Q: What does hybrid DFT (HSE06) give for BaLaNb2O3N3 in P1?
A: The atomic volume is 13.7 A^3/atom.

Task: estimate the r2SCAN+rVV10 result for Sr2CuBi in Fm-3m, cubic.
Answer: atomic volume 30.7 A^3/atom

Task: estimate the HSE06+D3 result for PdS2 (palladium disulfide) in R-3m, rhombohedral.
Answer: atomic volume 18.4 A^3/atom
When PdS2 (Pbca) is measured, the volume is 18.99 Å³/atom (diffraction).

Q: What does rev-vdW-DF2 give for Tl2SrTe2 in R-3m, rhombohedral?
A: The atomic volume is 36.7 A^3/atom.